hybrid DFT (HSE06) predicts that Cs3BiO3 in P2_13 has a calculated E_gap of 4.29 eV.
DFT (r2SCAN) predicts that Nb2Cr2C3 in Cmcm (wavelength: 633, thickness: 10) has a spectrally averaged (400–700 nm) volume-normalised absorption of a small nanosphere in water of 13.6 μm² per μm³, a spectrally averaged (700–1350 nm) volume-normalised absorption of a small nanosphere in water of 4.4 μm² per μm³ and an average interband ε2 from 800 to 2500 nm of 44.7.
DFT (r2SCAN) gives a (110)-oriented surface of BaZn2O3 in Pna2_1 an ionization potential of 3.90 eV.
r2SCAN+rVV10 gives Ti2Bi in I4/mmm an incompressibility of 86 GPa.
In experiments on BaSbTe3 (P212121), the volume is 35.51 Å³/atom (diffraction). r2SCAN+rVV10 gives BaSbTe3 in P2_12_12_1 a V/N of 35.5 A^3/atom.
DFT (r2SCAN) predicts that Ti2Ge in P6_3/mmc has a maximum local magnetic moment of 0.41 μ_B, a volume magnetization μ0M of 0.00 T, an absolute spin polarisation at the Fermi level of 0.00 % and an E(lowest non-FM order) − E(FM) of -7 meV per magnetic atom.
r2SCAN+DMFT at 600 K with J = 0.3 eV and a fixed double counting, paramagnetic, with an assumed rate for phonons gives Fe3Ni5 in Cmmm (j: 0.3, double counting: fixed, bands: r2scan, kelvin: 600) (remark: with mostly assumed scattering) a paramagnetic-state electrical resistivity at 600 K from dynamical mean-field theory of 38 μΩ-cm.
r2SCAN+rVV10 gives a (10-13)-oriented surface of LiGeSbTe3 in P3m1 a surface formation energy of 0.38 J m⁻².
DFT (r2SCAN) predicts that CdNpO4 in C2/m (remark: the magnetic order is undecided) has a net spin moment of 0.17 μ_B/atom.
hybrid DFT (HSE06) gives Mg4ZnO5 in C2/m a calculated lowest direct bandgap of 5.61 eV.
r2SCAN+rVV10 predicts that PbGeSe2 in Pm has a net spin moment of 0.00 μ_B/atom.
DFT (r2SCAN) predicts that WPt5P in P4/mmm has a density of 18.39 g/cm^3, an energy relative to competing phases of 160 meV/atom, a cohesive energy of 5.89 eV atom⁻¹ and a total DOS at the Fermi energy of 0.73 per eV per atom.
DFT (r2SCAN) predicts that La3Ir3O11 in Pn-3 has a density of 9.06 g/cm^3, an energy relative to competing phases of -14 meV/atom, a cohesive energy of 5.99 eV atom⁻¹ and a total DOS at the Fermi energy of 0.24 per eV per atom.
DFT (r2SCAN) predicts that Ba2ScO4 in I4/mmm has a formation energy of -3.01 eV atom⁻¹.
an optimally tuned hybrid (PBE-based, with a spin-orbit correction) gives BaCu2GeS4 in P3_121 a calculated lowest direct band gap minus fundamental band gap from the optimally tuned hybrid of 0.01 eV.
Experiment gives LiInSe2 (Pna21) a thermal conductivity of 4.9 W/(m K) (295 K). Boltzmann equation in r2SCAN predicts that chalcopyrite LiInSe2 in I-42d has an off-diagonal share of the lattice thermal conductivity at 300 K from r2SCAN Boltzmann transport of 1.20 %, a ratio of maximum to minimum directional lattice thermal conductivity at 300 K from the Boltzmann transport equation with the r2SCAN functional of 1.35, a lowest directional κL at 300 K (r2SCAN) of 6.29 W m-1 K-1, a mean relative phonon linewidth at 300 K (BTE, r2SCAN) of 1.22 % and an isotropic average of the lattice thermal conductivity tensor at 300 K (Boltzmann transport, r2SCAN meta-GGA) of 7.04 W m-1 K-1.
Boltzmann equation in r2SCAN+U, with Pd's mass set to 58.7 predicts that Pd4Ta2O9 in P-3c1 (temperature: 300, grain: 20, mass of: Pd, mass: 58.7) (remark: without scattering by spins) has a lattice thermal conductivity along the b axis at 300 K (BTE, r2SCAN+U) with the atomic mass of one element modified of 6.33 W m-1 K-1, a c-axis lattice thermal conductivity at 300 K from the Boltzmann transport equation in r2SCAN+U with the atomic mass of one element modified of 5.72 W m-1 K-1 and an average lattice thermal conductivity for a grain size of 20 nm at 300 K (BTE, r2SCAN+U, atomic mass of one element changed) of 2.23 W m-1 K-1.
DFT (r2SCAN) gives VWNi6 in Pmm2 a density of 10.86 g/cm^3, an energy relative to competing phases of 1 meV/atom, a cohesive energy of 5.20 eV atom⁻¹ and a total DOS at the Fermi energy of 0.65 per eV per atom.
DFT (r2SCAN) gives NdScGe in I4/mmm a V/N of 24.9 A^3/atom.
r2SCANh gives luzonite-type InGa3P4 a net spin moment of 0.00 μ_B/atom.
DFT (r2SCAN) gives Bi3W2AsO12 in P1 a shear modulus of elasticity of 42 GPa and an elastic modulus of 101 GPa.
DFT (r2SCAN) predicts that the (110) surface of B2 FeRh in Pm-3m has a WF of 4.78 eV.
Boltzmann equation in r2SCAN gives CuMnGaS3 in Cm (remark: without scattering by spins) a ratio of maximum to minimum directional lattice thermal conductivity at 300 K from the Boltzmann transport equation with the r2SCAN functional of 1.23, a lattice thermal conductivity along the least conductive direction at 300 K (BTE, r2SCAN) of 6.97 W m-1 K-1 and an isotropic average of the lattice thermal conductivity tensor at 300 K (Boltzmann transport, r2SCAN meta-GGA) of 7.68 W m-1 K-1.
hybrid DFT (HSE06) predicts that KGe3As3 in Pnma has a calculated E_gap of 1.54 eV.
DD-r2SCANH with spin-orbit coupling predicts that CuMgInTe3 in Cm has a calculated E_gap of 1.38 eV.
Boltzmann equation in r2SCAN gives HgWN2 in P6_3/mmc an off-diagonal share of the lattice thermal conductivity at 300 K from r2SCAN Boltzmann transport of 0.19 % and a mean relative phonon linewidth at 300 K (BTE, r2SCAN) of 0.45 %.
r2SCAN+U predicts that CaMgO2 in R-3m (temperature: 300) has a c-axis lattice thermal conductivity at 300 K from the Boltzmann transport equation with r2SCAN+U of 16.27 W m-1 K-1.
r2SCAN+rVV10 predicts that NbNi2Te3 in P2_1/m has a shear modulus of elasticity of 20 GPa and an elastic modulus of 51 GPa.
hybrid DFT (HSE06) predicts that Mg2BiN in R-3m has a net spin moment of 0.00 μ_B/atom.
Measurements on Ba3V2O8 (R-3m) find a density of 5.14 g/cm³ (hexagonal, 298 K). DFT (r2SCAN) gives palmierite-type Ba3V2O8 a density of 5.16 g/cm^3, an energy relative to competing phases of -141 meV/atom and a cohesive energy of 6.08 eV atom⁻¹.
Boltzmann equation in r2SCAN gives PbFCl-type BaIF a proportion of the phonon thermal conductivity due to interband tunnelling at 300 K in r2SCAN of 6.32 %, a ratio of maximum to minimum directional lattice thermal conductivity at 300 K from the Boltzmann transport equation with the r2SCAN functional of 1.88, a lattice thermal conductivity along the least conductive direction at 300 K (BTE, r2SCAN) of 1.03 W m-1 K-1, a r2SCAN average phonon linewidth-to-frequency ratio at 300 K of 3.8 % and an isotropic average of the lattice thermal conductivity tensor at 300 K (Boltzmann transport, r2SCAN meta-GGA) of 1.63 W m-1 K-1.
r2SCAN+rVV10 predicts that AuInTe2 in I-42m has a formation energy of -0.28 eV atom⁻¹.